Calculated properties

| crystal | space group | case | experiment | theory | remark | result |
|---|---|---|---|---|---|---|
| RuBr3 | P63/mcm | neutral Br interstitial, 24-atom cell | - | HSE06 | doubtful: the run may have ended in a false, metastable or unconverged electronic or spin state | density of states within about 0.4 eV of the Fermi level 0.265 states/eV per atom |
| AgSbS2 | P2/c | (001) surface, 10.8 Å film | bulk AgSbS2 (miargyrite, monoclinic, Cc): band gap 1.72 eV (powder, diffuse reflectance spectroscopy) | HSE12 | - | computed band gap 2.35 eV |
| YHfPt6 | P4/mmm | - | - | AM05 | - | density of states within about 0.4 eV of the Fermi level 0.512 states/eV per atom |
| Sn2Pt2SSe7 | Cm | sheet, 2 layers | - | r2SCAN+rVV10 | - | hole mass (harmonic mean over directions) 0.432 m_e |
| Mo2W2S5Te3 | P3m1, trigonal | As_Te (site 3 of 3), 1 in 9 | - | LDA | doubtful: it includes the strain energy of another functional's geometry | substitution energy 0.32 eV |
| PtMg2SrSi | I4mm, tetragonal | (100) surface plane, 8.8 Å film | - | r²SCAN | - | mean distance to the nearest neighbour 2.642 Å; distance between the film's outermost nuclei 6.666 Å; shortest distance between two atoms 2.312 Å |
| Co2CuFeLa4Ge8 | Cm, monoclinic | - | - | HSE06 | - | density of states within about 0.4 eV of the Fermi level 0.304 states/eV per atom |
| CdSiP2 chalcopyrite | - | Te_P, 1 in 16 | - | PBEsol | - | substitution energy 1.40 eV |
| MoW2Ta | Immm, orthorhombic | (010) surface plane, 8.9 Å film | - | EAM (force field) | - | surface energy 2.34 J/m² |
| Al3Ir2 | P-3m1, trigonal | - | - | PBEsol | - | density of states within about 0.4 eV of the Fermi level 0.481 states/eV per atom |
| Rh2SrSiAs | I4mm, tetragonal | neutral H_i, 25-atom cell, from the pure elements | - | r²SCAN | - | formation energy 0.54 eV |
| Pd5Ge | C2/m | - | - | PET-MAD-S 1.6 (machine-learned potential) | - | formation energy -0.31 eV per atom |